DFT results

At the AM05 level, ilmenite FeTiO3 shows an isotropic shear modulus of 65.8 GPa, an isotropic Young's modulus of 178 GPa, an isotropic Poisson's ratio of 0.350, an elastic constant C11 of 324 GPa, an elastic constant C12 of 170 GPa and an elastic constant C13 of 134 GPa.
At the rev-vdW-DF2 level, Cs2Cd3Te4 (Ibam) shows a lattice constant a of 6.744 Å, a lattice constant b of 13.199 Å and a lattice constant c of 15.436 Å. Experimentally, it has a = 6.667, b = 13.01, c = 15.39 Å (diffraction, on the paper's own axes).
At the PBEsol level, Mn3O4 (I41/amd) (remark: the highest of several in any direction) shows a LO phonon at Γ of 619 cm⁻¹.
According to r2SCAN0, δ-AlO(OH) (Pmn2_1) has a formation energy of -2.53 eV per atom. In experiments on Al2O3(H2O) (α-Al2O3·H2O), the formation enthalpy is -471.8 kcal/mol (298.16 K).
At the BLYP level, Ru2MnGe (Fm-3m) shows a formation energy of -0.13 eV per atom.
According to r2SCAN+D4, Re2C (P6_3/mmc) has a bulk modulus of 431 GPa. Experiment gives it a bulk modulus of 405 GPa (powder XRD under compression).
According to BLYP, B27 TiSi has a lattice constant a of 6.680 Å, a lattice constant b of 3.669 Å and a lattice constant c of 5.065 Å. As measured, TiSi (Pnma) has a = 6.55, b = 3.64, c = 4.99 Å (published cell of synthetic TiSi, on the paper's own axes).
According to PBE0, FeGe(OH)6 (P1) has a magnetic moment of 0.14 μB per atom.